Fr2 K1 Ta1 Te4 (I-42m) | HSE06 | computed minimum vertical gap between the valence and conduction bands 2.11 eV | computed fundamental gap including spin–orbit effects 1.95 eV | computed Eg^dir (with SOC) 1.95 eV
Mg3CdO4 (Pmn21) | HSE06 | computed minimum vertical gap between the valence and conduction bands 3.84 eV | computed fundamental gap including spin–orbit effects 3.72 eV
Ba1 N4 Sr2 W1 (Pmn2_1) | HSE06 | computed minimum vertical gap between the valence and conduction bands 3.15 eV | computed fundamental gap including spin–orbit effects 3.10 eV | computed Eg^dir (with SOC) 3.13 eV
Be1 Cs1 Se3 Y1 (Cmcm) | HSE06 | computed minimum vertical gap between the valence and conduction bands 3.02 eV | computed fundamental gap including spin–orbit effects 2.86 eV
NiCo2O4 (Imma) | HSE06 | computed minimum vertical gap between the valence and conduction bands 1.31 eV
Al1 Bi2 Co1 O6 (R3) | r²SCAN+U | computed minimum vertical gap between the valence and conduction bands 2.32 eV | computed fundamental gap including spin–orbit effects 2.02 eV | computed Eg^dir (with SOC) 2.24 eV
Ag2 Cs1 P1 S4 (I222) | HSE06 | computed minimum vertical gap between the valence and conduction bands 2.56 eV | computed fundamental gap including spin–orbit effects 2.45 eV
Ga1 Li4 O6 Ta1 (C2) | HSE06 | computed minimum vertical gap between the valence and conduction bands 5.93 eV | computed fundamental gap including spin–orbit effects 5.78 eV | computed Eg^dir (with SOC) 5.88 eV
Ac3Mn2PuN6 (C2/m) | HSE06 | computed minimum vertical gap between the valence and conduction bands 0.76 eV
PrCrO3 (Pnma) | HSE06 (remark: 4f levels left out) | computed minimum vertical gap between the valence and conduction bands 4.44 eV [experiment: band gap = 3.2 eV (powder, diffuse reflectance)]
Ac2 Hf3 K2 O10 (I4/mmm) | HSE06 | computed minimum vertical gap between the valence and conduction bands 5.38 eV | computed fundamental gap including spin–orbit effects 5.29 eV | computed Eg^dir (with SOC) 5.29 eV
Ni1 P2 Sr1 Ti1 (I-4m2) | HSE06 | computed minimum vertical gap between the valence and conduction bands 0.58 eV | computed fundamental gap including spin–orbit effects 0.43 eV | computed Eg^dir (with SOC) 0.55 eV
Li1 Pm1 Se2 (R-3m) | HSE06 (remark: 4f levels left out) | computed minimum vertical gap between the valence and conduction bands 3.24 eV
graţianite (Bi2MnS4) | r2SCAN | computed minimum vertical gap between the valence and conduction bands 1.51 eV | computed fundamental gap including spin–orbit effects 0.80 eV
C18H6Br2Cl6N (P-1) | r²SCAN+rVV10 | computed minimum vertical gap between the valence and conduction bands 1.34 eV
Eu2(CN2)F2 (P-3m1) | r2SCAN | computed minimum vertical gap between the valence and conduction bands 0.34 eV
CoSn3(PO4)4 (Pm) | r²SCAN+U | computed minimum vertical gap between the valence and conduction bands 1.49 eV | computed fundamental gap including spin–orbit effects 1.33 eV
Ca1 Fe1 O6 Sn2 (P4_2/nmc) | HSE06 | computed minimum vertical gap between the valence and conduction bands 1.57 eV | computed fundamental gap including spin–orbit effects 1.44 eV
Mo1 Nb1 O6 Sn1 (P4_2nm) | r²SCAN+U | computed minimum vertical gap between the valence and conduction bands 1.61 eV | computed fundamental gap including spin–orbit effects 1.57 eV
β-InSe (P63/mmc) | GW (G0W0 from r²SCAN) | computed minimum vertical gap between the valence and conduction bands 1.46 eV | quasiparticle weight at the valence band maximum 0.77 | spectral weight of the quasiparticle peak at the CBM 0.80 | computed fundamental gap including spin–orbit effects 1.44 eV | computed Eg^dir (with SOC) 1.44 eV [experiment: band gap = 1.34 eV (as the energy of the lowest free exciton, at 17 K, by optical absorption, on a single crystal), band gap = 1.28 eV]
NaGaP2S6 (Fdd2) | r2SCAN | computed minimum vertical gap between the valence and conduction bands 2.39 eV
Cs3 Ta1 Te4 (I-43m) | HSE06 | computed minimum vertical gap between the valence and conduction bands 2.22 eV | computed fundamental gap including spin–orbit effects 2.05 eV | computed Eg^dir (with SOC) 2.05 eV
P2 Rh1 Si3 (P1) | HSE06 | computed minimum vertical gap between the valence and conduction bands 1.57 eV | computed fundamental gap including spin–orbit effects 0.97 eV
LiLaZn2H8 (P-3) | HSE06 | computed minimum vertical gap between the valence and conduction bands 3.55 eV | computed fundamental gap including spin–orbit effects 3.41 eV
Cu1 Ge2 O6 Zn1 (C2/c) | HSE06 | computed minimum vertical gap between the valence and conduction bands 3.75 eV
Cs1 Ge1 O1 Rb1 Se2 (P-1) | HSE06 | computed minimum vertical gap between the valence and conduction bands 3.46 eV | computed fundamental gap including spin–orbit effects 3.27 eV
SnSiTe3 (C2/m) | HSE06 | computed minimum vertical gap between the valence and conduction bands 0.65 eV | computed fundamental gap including spin–orbit effects 0.24 eV | computed Eg^dir (with SOC) 0.60 eV
Cu1 F8 Zn2 (P-1) | HSE06 | computed minimum vertical gap between the valence and conduction bands 1.58 eV
Hf1 O5 S1 (Pnma) | HSE06 | computed minimum vertical gap between the valence and conduction bands 5.93 eV | computed fundamental gap including spin–orbit effects 5.88 eV | computed Eg^dir (with SOC) 5.88 eV
Er1 I6 Tb1 (C2) | r²SCAN+rVV10 (remark: 4f levels left out) | computed minimum vertical gap between the valence and conduction bands 2.99 eV | computed fundamental gap including spin–orbit effects 2.66 eV | computed Eg^dir (with SOC) 2.85 eV
Br1 I2 Pu1 (Immm) | HSE06 | computed minimum vertical gap between the valence and conduction bands 2.89 eV
Ca2 O4 Si1 (P2_1/m) | HSE06 | computed minimum vertical gap between the valence and conduction bands 5.99 eV | computed fundamental gap including spin–orbit effects 5.99 eV